## intermetallic Mg2Zr2Mn [#139]
DFT-r2SCAN results
electronic DOS in a window of about ±0.2 eV centered on the Fermi energy: 0.667 states/eV per atom

## intermetallic Ni3Co7 [#12], cell parameters taken from Ni3Cu7
DFT-PBEsol results
electronic DOS in a window of about ±0.2 eV centered on the Fermi energy: 1.127 states/eV per atom
near-E_F spin polarization: -73.03 %
largest on-site spin moment: 1.708 Bohr magnetons

## lutetium zinc germanide Lu2ZnGe2 [#71]
DFT-r2SCAN results
electronic DOS in a window of about ±0.2 eV centered on the Fermi energy: 0.602 states/eV per atom
Hill shear modulus: 47.48 GPa
modulus of elasticity (Hill average): 120.7 GPa
ν_H: 0.271
longitudinal wave velocity of the polycrystalline aggregate: 4.012 km s⁻¹
aggregate shear-wave velocity V_S: 2.248 km s⁻¹

## molybdenum tin selenide MoSn3Se8, isolated sheet
DFT-r2SCAN results
remark: not the ground state
electronic DOS in a window of about ±0.2 eV centered on the Fermi energy: 0.198 states/eV per atom
near-E_F spin polarization: 30.45 %
largest on-site spin moment: 1.117 Bohr magnetons

## SiC [#115], biaxially strained by -1% in the (001) plane
GFN1-xTB (tight binding) results
electronic DOS in a window of about ±0.2 eV centered on the Fermi energy: 0.336 states/eV per atom
energy relative to the unstrained structure: 1.003 meV/atom
mean in-plane normal stress in the tension-positive convention: -1.732 GPa

## TiPt2Al [P4/mmm]
LAK results
electronic DOS in a window of about ±0.2 eV centered on the Fermi energy: 0.718 states/eV per atom
⟨v_F⟩: 3.650 10⁵ m/s

## cadmium silicide Cd2Si [#225]
AM05 results
electronic DOS in a window of about ±0.2 eV centered on the Fermi energy: 0.240 states/eV per atom
⟨v_F⟩: 9.246 10⁵ m/s

## TiCoCu [I4mm], at 7.5 GPa
DFT-PBEsol results
electronic DOS in a window of about ±0.2 eV centered on the Fermi energy: 0.750 states/eV per atom
⟨v_F⟩: 2.122 10⁵ m/s
near-E_F spin polarization: -4.06 %
largest on-site spin moment: 0.330 Bohr magnetons

## 1T-Nb2CS2 [P-3m1], +2.25% shear strain between [1-100] and [0001]
mBEEF results
electronic DOS in a window of about ±0.2 eV centered on the Fermi energy: 0.293 states/eV per atom

## GdIn2 [P6/mmm]
DFT-PBEsol results
electronic DOS in a window of about ±0.2 eV centered on the Fermi energy: 0.668 states/eV per atom
⟨v_F⟩: 4.118 10⁵ m/s
near-E_F spin polarization: -43.84 %
largest on-site spin moment: 6.830 Bohr magnetons

## antiperovskite Sc3InN, biaxially strained by +1.2% in the (111) plane
DFT-PBEsol results
electronic DOS in a window of about ±0.2 eV centered on the Fermi energy: 0.476 states/eV per atom
energy relative to the unstrained structure: 3.776 meV/atom
mean in-plane normal stress in the tension-positive convention: 2.999 GPa

## V3NbFe2 [P4/mmm]
LDA+SOC results
electronic DOS in a window of about ±0.2 eV centered on the Fermi energy: 1.416 states/eV per atom
largest on-site spin moment: 0.665 Bohr magnetons
highest atom-resolved orbital moment m_L in absolute value: 0.011 Bohr magnetons

## molybdenum cobalt silicide MoCo3Si4 [#146], biaxially strained by -1.5% in the (10-10) plane
GAM results
electronic DOS in a window of about ±0.2 eV centered on the Fermi energy: 0.792 states/eV per atom

## MnTe2 [Pnnm]
DFT-PBEsol results
electronic DOS in a window of about ±0.2 eV centered on the Fermi energy: 0.361 states/eV per atom
largest on-site spin moment: 1.516 Bohr magnetons
measured: MnTe2 (pyrite, Pa-3): ordered moment 5 μB (for Mn)

## platinum boride PtB [#139]
r2SCAN-L results
electronic DOS in a window of about ±0.2 eV centered on the Fermi energy: 0.102 states/eV per atom

## Sr2LaWO6 [C2/m], -1% biaxial strain in the (001) plane
DFT-r2SCAN results
electronic DOS in a window of about ±0.2 eV centered on the Fermi energy: 0.432 states/eV per atom
energy relative to the unstrained structure: 1.555 meV/atom
mean in-plane normal stress in the tension-positive convention: -1.612 GPa

## intermetallic Ag5NiSn2 [#160]
DFT-r2SCAN results
electronic DOS in a window of about ±0.2 eV centered on the Fermi energy: 0.331 states/eV per atom

## radium chromium fluoride RaCrF6 [#166]
DFT-PBEsol results
electronic DOS in a window of about ±0.2 eV centered on the Fermi energy: 0.928 states/eV per atom
near-E_F spin polarization: 100 %
largest on-site spin moment: 1.900 Bohr magnetons

## ordered CoGa0.8Al0.2 [#123], ε_[110] = -0.75%, uniaxial
MS-B86bl results
remark: doubtful: the average over energy may be far from the value at the Fermi level itself, and can even change the other way
electronic DOS in a window of about ±0.2 eV centered on the Fermi energy: 0.559 states/eV per atom

## δ′-Ti2N
DFT-r2SCAN results
electronic DOS in a window of about ±0.2 eV centered on the Fermi energy: 0.425 states/eV per atom

## intermetallic Mg2Y3 [#123], pressure: 1.5 GPa
DFT-r2SCAN results
electronic DOS in a window of about ±0.2 eV centered on the Fermi energy: 1.210 states/eV per atom

## intermetallic BaPd2Zn5 [#71], cell parameters taken from BaPd2Al5
DFT-PBEsol results
electronic DOS in a window of about ±0.2 eV centered on the Fermi energy: 0.460 states/eV per atom

## Hf4C2AsSe [P-6m2], -1.5% biaxial strain in the (0001) plane
DFT-PBEsol results
electronic DOS in a window of about ±0.2 eV centered on the Fermi energy: 0.290 states/eV per atom
energy relative to the unstrained structure: 7.109 meV/atom
mean in-plane normal stress in the tension-positive convention: -4.841 GPa

## Ru7Pt [Fmm2], +2% uniaxial strain along [010], other dimensions held
WC results
electronic DOS in a window of about ±0.2 eV centered on the Fermi energy: 0.933 states/eV per atom

## AuSbS [#12]
DFT-r2SCAN results
electronic DOS in a window of about ±0.2 eV centered on the Fermi energy: 0.201 states/eV per atom

## Ti2SiSbTe2 [P-4m2], on the lattice of Ti2SiAsTe2
HSE06+D3(BJ) results
electronic DOS in a window of about ±0.2 eV centered on the Fermi energy: 0.335 states/eV per atom
Hill shear modulus: 52.13 GPa
modulus of elasticity (Hill average): 128.8 GPa
C11: 250.2 GPa
C12: 125.3 GPa
C13: 66.40 GPa

## Nb6C3N [R3]
MS2 results
electronic DOS in a window of about ±0.2 eV centered on the Fermi energy: 0.523 states/eV per atom

## Sr2CuPd3P4 [P-4m2], +3% biaxial strain in the (001) plane, other dimensions held
revTPSS results
remark: doubtful
electronic DOS in a window of about ±0.2 eV centered on the Fermi energy: 0.404 states/eV per atom

## intermetallic CoPt [#164], +1% biaxial strain parallel to (0001), zero out-of-plane strain
DFT (LDA) results
electronic DOS in a window of about ±0.2 eV centered on the Fermi energy: 0.758 states/eV per atom
⟨v_F⟩: 4.643 10⁵ m/s
near-E_F spin polarization: -43.64 %
largest on-site spin moment: 1.838 Bohr magnetons
orbital magnetic moment of the most magnetic element: 0.101 Bohr magnetons
measured: CoPt (P4/mmm): ordered moment 1.7 μB (for Co, on a powder)

## intermetallic BaZnInGa2 [#44]
WC results
electronic DOS in a window of about ±0.2 eV centered on the Fermi energy: 0.380 states/eV per atom

## rock-salt InP [Fm-3m], -0.5% biaxial strain in the (001) plane
AM05 results
electronic DOS in a window of about ±0.2 eV centered on the Fermi energy: 0.545 states/eV per atom
⟨v_F⟩: 7.350 10⁵ m/s
energy relative to the unstrained structure: 0.501 meV/atom
mean in-plane normal stress in the tension-positive convention: -0.906 GPa

## intermetallic FeCoPtNi [#10], biaxially strained by +2% in the (100) plane
DFT-PBEsol results
electronic DOS in a window of about ±0.2 eV centered on the Fermi energy: 0.875 states/eV per atom
⟨v_F⟩: 3.261 10⁵ m/s
near-E_F spin polarization: -55.10 %
largest on-site spin moment: 2.889 Bohr magnetons
mean in-plane normal stress in the tension-positive convention: 8.284 GPa